DFT results

| formula | space group | system | functional | remark | calculated VBM–CBM gap [eV] | measured |
|---|---|---|---|---|---|---|
| trigonal Fe₃CoPdMn | P3m1 | - | HISS | - | 0.00 | - |
| RhPt5Ni4 | P4/mmm | - | HISS | - | 0.00 | - |
| trigonal Ta₂MnS₂Se₄ | P3m1 | spins alternating (10-10) planes | r²SCAN+rVV10 | - | 0.00 | - |
| orthorhombic ordered Rb₀.₂₅K₀.₇₅I | Cmmm | on the lattice of RbTl3I4 | evGW@r²SCAN | - | 7.00 | - |
| zircon-type lutetium orthovanadate | I4₁/amd | - | hybrid DFT (HSE06) | - | 4.57 | band gap = 3.79 eV (normal-incidence reflectance maximum) |
| hexagonal RbKNaP | P6₃mc | - | SOGGA | - | 0.33 | - |
| Cs2Rb2Au2PAs | Pm | - | hybrid DFT (HSE06) | - | 1.43 | - |
| monoclinic bismuth(III) selenide | C2/m | at 3 GPa | PBEsol+D3(BJ) | doubtful: the gap is so narrow that the bands may be crossed or inverted | 0.08 | Bi2Se3 (quintuple-layer structure, R-3m) at ambient pressure: band gap = 0.3 eV (ARPES) |
| tetragonal VCrPt₆ | P4/mmm | +1.5% biaxial strain in the (001) plane | hybrid DFT (HSE06) | - | 0.00 | - |
| wurtz-stannite MgCu₂SiS₄ | - | +1.5% biaxial strain in the (100) plane | DFT (r2SCAN) | - | 2.15 | unstrained MgCu2SiS4 (orthorhombic, Pmn21): band gap = 3.2 eV |
| USbAsO6 | - | sheet | hybrid DFT (HSE06) | - | 3.79 | - |
| rhombohedral InB₆Sb₇ | R3 | - | DFT (r2SCAN) | - | 0.82 | - |
| triclinic C₄H₅BrN₂O | P-1 | at 3 GPa | HISS | - | 5.12 | - |
| Ga5H9 | I4mm | at 0.5 GPa | evGW0@r²SCAN | - | 4.53 | - |
| triclinic rubrene (C₄₂H₂₈) | - | - | HSE06+D3 | - | 1.93 | band gap = 3.4 eV (upper end of the quoted range of measured gaps) |
| orthorhombic Zr₃Co₃Zn₂Hg | Amm2 | Amm2 order with 50% unlike pairs | PBEsol+DMFT | - | 0.00 | - |